Within hybrid DFT (HSE06), monoclinic Na4MgH6 (sodium magnesium hydride) in Cc is found to have a calculated band gap of 4.30 eV.

Within hybrid DFT (HSE06), tetragonal Li3BN2 (lithium boronitride) in P42/mnm is found to have a calculated band gap of 4.67 eV.

orthorhombic SrCaCdBiAs in Cmc21 was studied in hybrid DFT (HSE06), where its calculated band gap equals 0.76 eV.

tetragonal Na2MnOsO6 (sodium manganese osmium oxide) in I4/m was studied in hybrid DFT (HSE06), where its calculated band gap equals 0.00 eV.

monoclinic CaHfGeO5 in C2/c was studied in hybrid DFT (HSE06), where its calculated band gap equals 5.62 eV.

Within hybrid DFT (HSE06), NiTe2 in Pa-3 is found to have a calculated band gap of 0.00 eV. Measurements on NiTe2 (P-3m1) find a band gap of 0 eV (a metal, no gap).

monoclinic Li3Pm2DyTe6 (lithium promethium dysprosium telluride) in C2/m was studied in hybrid DFT (HSE06) (remark: 4f levels left out), where its calculated band gap equals 1.40 eV.

Within hybrid DFT (HSE06), orthorhombic SiSb2 in Pbam is found to have a calculated band gap of 0.81 eV.